{"compound": "Al2YLaO6", "space_group": "R32, no. 155", "system": "ε_[0001] = -1%, uniaxial", "method": "r2SCAN meta-GGA", "lattice constant a [Å]": 5.327, "lattice constant c [Å]": 12.77, "density [g/cm³]": 5.997, "mean distance to the nearest neighbour [Å]": 1.986, "shortest distance from Al to its first shell of neighbours [Å]": 1.885, "longest distance from Al to its first shell of neighbours [Å]": 1.907}
{"compound": "Ir3Pt2CoFe2", "space_group": "Pmm2, no. 25", "method": "DFT (PBEsol)", "lattice constant a [Å]": 3.708, "lattice constant b [Å]": 3.798, "lattice constant c [Å]": 7.523, "density [g/cm³]": 17.82, "mean distance to the nearest neighbour [Å]": 2.607, "shortest distance from Fe to its first shell of neighbours [Å]": 2.575}
{"compound": "GeZn2PSb", "space_group": "P4mm, no. 99", "system": "at 6 GPa", "method": "DFT (PBE)", "lattice constant a [Å]": 3.823, "lattice constant c [Å]": 6.925, "density [g/cm³]": 5.843, "mean distance to the nearest neighbour [Å]": 2.640, "shortest distance from Zn to its first shell of neighbours [Å]": 2.588, "longest distance from Zn to its first shell of neighbours [Å]": 2.919}
{"compound": "Ta3SeI7", "space_group": "P6_3mc, no. 186", "method": "PBE+D3(BJ)", "lattice constant a [Å]": 7.531, "lattice constant c [Å]": 13.45, "density [g/cm³]": 7.593, "mean distance to the nearest neighbour [Å]": 2.736, "shortest distance from Ta to its first shell of neighbours [Å]": 2.543, "longest distance from Ta to its first shell of neighbours [Å]": 3.008}
{"compound": "InI", "space_group": "Cmcm, no. 63", "measured": "a = 4.75, b = 12.76, c = 4.91 Å (diffraction, on the paper's own axes), density = 5.31 g/cm³ (orthorhombic, 298 K)", "method": "r2SCAN meta-GGA", "lattice constant a [Å]": 4.880, "lattice constant b [Å]": 12.89, "lattice constant c [Å]": 4.817, "density [g/cm³]": 5.300, "mean distance to the nearest neighbour [Å]": 3.222}
{"compound": "NiAs-type BaO", "space_group": "P6_3/mmc, no. 194", "system": "ε_[1-100] = -2.4%, uniaxial", "measured": "unstrained BaO (rock salt, Fm-3m): density = 6.001 g/cm³ (296 K, X-ray density)", "method": "DFT (PBEsol)", "lattice constant a [Å]": 3.692, "lattice constant c [Å]": 6.551, "density [g/cm³]": 6.462, "mean distance to the nearest neighbour [Å]": 2.673, "shortest distance from Ba to its first shell of neighbours [Å]": 2.673, "longest distance from Ba to its first shell of neighbours [Å]": 2.720}
{"compound": "Co2Mn2N", "space_group": "P4/mmm, no. 123", "system": "biaxially strained by -2% in the (110) plane", "method": "DFT (PBEsol)", "lattice constant a [Å]": 3.711, "lattice constant c [Å]": 3.585, "density [g/cm³]": 8.137, "mean distance to the nearest neighbour [Å]": 1.974, "shortest distance from Co to its first shell of neighbours [Å]": 1.792, "longest distance from Co to its first shell of neighbours [Å]": 2.673}
{"compound": "Sn2Si3Ge5", "space_group": "R3m", "method": "DFT (PBEsol)", "lattice constant a [Å]": 4.076, "lattice constant c [Å]": 50.12, "density [g/cm³]": 4.730, "mean distance to the nearest neighbour [Å]": 2.442}